## AlB2-type YB2
SevenNet-0 (machine-learned potential) results
formation energy from the elements: -0.60 eV/atom

## tetragonal HgZnAg2Pd4 (P4/mmm), SL with (m, n) = (1, 1)
HSE06 results
remark: doubtful: it relaxed to a cell whose proportions differ from the given one's by over 8%
calculated Eg: 0.00 eV

## hexagonal CoMnGe (P63/mmc)
r2SCAN results
magnetization M: 1.45 μB/atom
experiment: saturation moment per atom = 0.9267 μB (hexagonal Ni2In-type, literature measurement)

## tetragonal Ni3Ti2 (I4/mmm)
EAM (force field) results
remark: doubtful: it relaxed to a cell whose proportions differ from the given one's by over 8%
cell volume per atom: 13.5 Å^3/atom

## rhombohedral TiSeS (R-3m), SL with (m, n) = (4, 4)
r²SCAN+rVV10 results
volumetric mass density: 4.202 g/cm³
avg. NN distance rNN: 2.486 Å
lattice parameter a: 3.475 Å
c: 72.05 Å
average distance from Se to its 3 nearest neighbors: 2.537 Å
average distance from S to its 3 nearest neighbors: 2.436 Å

## β-Sn (I41/amd)
r2SCAN results
cell volume per atom: 27.6 Å^3/atom
experiment: volume = 27.06 Å³/atom (298 K, diffraction)

## orthorhombic Pt2B (Pnnm)
PBEsol results
formation energy from the elements: -0.25 eV/atom

## orthorhombic GaAlTe3 (Imm2), SL with (m, n) = (1, 1)
SOGGA results
electron effective mass m*: 0.29 mₑ

## orthorhombic AuHgCuLa (Amm2), SL with (m, n) = (1, 1)
HISS results
calculated Eg: 0.00 eV

## tetragonal Pt4IrCoMn2 (P4/mmm), SL with (m, n) = (1, 1)
PBEsol results
volumetric mass density: 17.29 g/cm³
avg. NN distance rNN: 2.658 Å
lattice parameter a: 3.802 Å
c: 7.583 Å
average distance from Ir to its 12 nearest neighbors: 2.711 Å
average distance from Co to its 12 nearest neighbors: 2.661 Å

## Ge2InGaBi2Se2 (P3m1), 1 + 1 superlattice
B3LYP results
remark: doubtful: the result may owe much to the strain of another method's geometry
calculated Eg: 1.05 eV

## In2O, sheet
rev-vdW-DF2 results
calculated Eg: 0.00 eV

## AlGaN2 (P3m1), 3 + 3 superlattice
PET-MAD-S 1.6 (machine-learned potential) results
Debye temperature from elastic constants: 740.3 K

## monoclinic Ta2YLaO8 (Cm), SL with (m, n) = (1, 1)
GW (G₀W₀@r²SCAN) results
calculated Eg: 5.20 eV

## rhombohedral ordered RuSi0.5Ge0.5 (R-3m), SL with (m, n) = (4, 4)
PET-MAD-S 1.6 (machine-learned potential) results
cell volume per atom: 13.0 Å^3/atom

## monoclinic Cu4Pt3Pd3 (P2/c), SL with (m, n) = (2, 2)
EAM (force field) results
arithmetic mean of the Voigt and Reuss shear moduli: 50.07 GPa
Hill Young's modulus EH: 136.9 GPa
Poisson's ratio (Hill): 0.368
longitudinal sound speed in the polycrystalline material: 4.133 km/s
polycrystalline transverse sound velocity: 1.891 km/s
Debye temperature from elastic constants: 264.9 K